crystal	space group	case	functional	remark	result	experiment
Zr4Te7Se	P3m1, #156	-	r2SCAN+D3(BJ)	-	energy of formation -1.12 eV per atom	-
Ga2Al2PSb3	Pmm2	-	r2SCAN	without LO-TO splitting	top optical phonon 407 cm⁻¹	-
LaTiTaO6	P-31c, #163	-	r2SCAN+D3(BJ)-ATM	-	volume 13.4 Å³ per atom	-
Ag	Fm-3m, #225	(111) biaxial strain, ε = -1.5%	r2SCAN	-	computed band gap 0.00 eV	unstrained Ag (Fm-3m): band gap 0 eV (a metal, no gap)
Zn2CdS2Se	P3m1, #156	-	r2SCAN	-	density of states within about 0.2 eV of the Fermi level 0.101 states/eV per atom	-
La4Ga3Si5	Cm, #8	-	PET-OMat-S (machine-learned potential)	-	bulk modulus 69 GPa	-
HfTiSi2S8	I-4m2, #119	[100] axis strained uniaxially by -0.75%	r2SCAN	-	lowest optical phonon at the zone centre (negative if imaginary) -51.43 cm⁻¹; mean electronic relative permittivity 9.608; long-wavelength refractive index (mean over directions) 3.100	-
PbRuTeO6	P312, #149	-	HSE06	-	lattice constant a 5.234 Å; lattice constant c 5.417 Å; density 6.873 g/cm³; mean distance to the nearest neighbour 2.010 Å; shortest distance from Te to its first shell of neighbours 1.933 Å; longest distance from Te to its first shell of neighbours 1.933 Å	-
hexagonal WSi2	-	+2% biaxial strain in (10-10), no Poisson relaxation	PBEsol	without LO-TO splitting	top optical phonon 399 cm⁻¹	WSi2 (I4/mmm): highest zone-centre phonon 450 cm⁻¹ (film, Raman scattering)
CuAu2Zn	P4/mmm, #123	-	r2SCAN	doubtful	mean Fermi velocity 9.968 10⁵ m/s	-
ZrPtAl	P-62m	-	HSEsol	-	density of states within about 0.2 eV of the Fermi level 0.192 states/eV per atom	-
Cu2HgSiSe3S	Cm, #8	-	PET-MAD-S 1.6 (machine-learned potential)	-	volume 21.7 Å³ per atom	-